Simulation summary

[r2SCAN] Zr1.25Ti3.75Si3 (P63/mcm), random alloy: cell volume per atom = 16.4 A^3/atom
[r2SCAN+rVV10] orthorhombic SiS2 (Ibam): cell volume per atom = 24.3 A^3/atom; vs expt.: volume 24.65 Å³/atom (diffraction)
[r2SCAN+U+rVV10] Ge2VI6 (C2/m): cell volume per atom = 34.8 A^3/atom
[r2SCAN] Sc4SeS2 (No. 166): cell volume per atom = 19.8 A^3/atom
[r2SCAN+rVV10] Ti2CF2 MXene: cell volume per atom = 11.1 A^3/atom
[r2SCAN] Lu2Ru0.5Ti1.5O7 (No. 227), disordered solid solution (remark: The cell didn't keep the structure that is given, since the atoms of one kind of site moved 0.12 Å together, so its values are those of a distorted form): cell volume per atom = 11.4 A^3/atom
[r2SCAN] HfN0.5C0.5 (Fm-3m), random alloy: cell volume per atom = 12.1 A^3/atom
[r2SCAN] scheelite-type YVO4 (I41/a): cell volume per atom = 11.8 A^3/atom; vs expt.: YVO4 (I41/amd): volume 13.28 Å³/atom (diffraction)
[r2SCAN] UAl2 (Fd-3m): cell volume per atom = 19.7 A^3/atom
[r2SCAN+rVV10] rubidium magnesium bromide Rb3Mg2Br7 (No. 65): cell volume per atom = 31.0 A^3/atom
[r2SCAN+rVV10] Pb0.5Sc0.5S (No. 225), disordered solid solution (remark: The cell didn't keep the structure that is given, since its atoms moved up to 1.8 Å from their sites and it was strained by 10%, so its values are those of a distorted form): cell volume per atom = 24.1 A^3/atom
[r2SCAN] scandium osmium germanide ScOsGe (No. 189): cell volume per atom = 16.1 A^3/atom
[r2SCAN] gallium titanium nitride GaTi8N4 (No. 87): cell volume per atom = 12.5 A^3/atom
[r2SCAN+rVV10] CdICl (No. 11): cell volume per atom = 31.5 A^3/atom
[r2SCAN+rVV10] Tl2PuBrCl4 (R-3m): cell volume per atom = 30.5 A^3/atom
[r2SCAN+rVV10] AcHAt2 (R3m): cell volume per atom = 34.2 A^3/atom